GeCl3 (R-3) by SCAN+rVV10 → atomic volume 29.1 A^3/atom
copper germanium telluride (Imm2, no. 44) by r2SCAN+SOC → atomic volume 26.9 A^3/atom
In3PAsSb (C2221, no. 20) by optB88-vdW → atomic volume 31.0 A^3/atom
NbGa (P21/m, no. 11) by rMS-RPBEl → atomic volume 16.4 A^3/atom
lanthanum disulphide (C2/m, no. 12) by PET-OMAD-S (machine-learned potential) → atomic volume 25.2 A^3/atom [experiment: LaS2 (Pnma): volume = 22.93 Å³/atom (diffraction)]
Al3As2Sb (P63mc, no. 186) by r²SCAN → atomic volume 25.0 A^3/atom
Sr2PtH4 (I4/mmm, no. 139) by B3PW91 → atomic volume 14.9 A^3/atom
Zr4P2Se3S (Pm) by LDA → atomic volume 20.7 A^3/atom
Au2Si (Cmcm, no. 63) by GGA-PBEsol → atomic volume 18.8 A^3/atom
CuAgHgGeSe3Te (P1, no. 1) by PET-OMAD-S (machine-learned potential) → atomic volume 25.5 A^3/atom
Mn4STe3 (R3m) by GGA-PBEsol (remark: not the ground state) → atomic volume 27.2 A^3/atom
tribarium diantimonide (P-3m1, no. 164) by GGA-PBEsol → atomic volume 42.6 A^3/atom
6H-carborundum (P63mc, no. 186), -0.5% biaxial strain in the (10-10) plane by PET-MAD-S 1.6 (machine-learned potential) → atomic volume 10.3 A^3/atom [experiment: unstrained SiC (6-layer polytype, P63mc): volume = 10.36 Å³/atom (diffraction)]
Pb2CdSn2S5 (R-3m, no. 166), +0.75% biaxial strain in the (0001) plane by r2SCAN+rVV10 → atomic volume 24.3 A^3/atom
Be4Mg3Se2Te5 (R3m, no. 160) by GGA-PBEsol → atomic volume 24.7 A^3/atom
3R-molybdenum(IV) selenide, -1.6% uniaxial strain along [0001] by rev-vdW-DF2 → atomic volume 20.2 A^3/atom